Formula  Space group  Case  Functional  Remark  Result  lab value
Ag2Al7  P-31m  -  AM05  -  V/N 16.2 Å3/atom  -
Cd2Mg2STe3  Pmm2  -  rVV10+SOC  -  V/N 32.3 Å3/atom  -
cubic BP  -  -2.4% strain along [001], no Poisson relaxation  r²SCAN  without LO-TO splitting  highest phonon wavenumber at q = 0 (without LO–TO splitting) 839 cm⁻¹  unstrained BP (zinc blende, F-43m): highest zone-centre phonon 794 cm⁻¹ (300 K, Raman scattering)
InN2Y  Pmn2_1  -  LDA  -  electron band mass 0.27 mₑ  -
Ge  P42/mnm  -  LDA  -  V/N 25.2 Å3/atom  Ge (Fd-3m): volume 22.63 Å³/atom (diffraction)
Ag2CdS2Se2Ti  Fmm2  -  HSE06  -  formation energy from the elements -0.73 eV/atom  -
α-GeSe  Pnma  ε_[010] = -1%, uniaxial  r²SCAN+rVV10  without LO-TO splitting  highest phonon wavenumber at q = 0 (without LO–TO splitting) 238 cm⁻¹  unstrained GeSe (gamma, hexagonal layered, P63mc): highest zone-centre phonon 269 cm⁻¹ (Raman spectroscopy)
MoRuNi2  I4/mmm  -  PBEsol  -  V/N 12.3 Å3/atom  -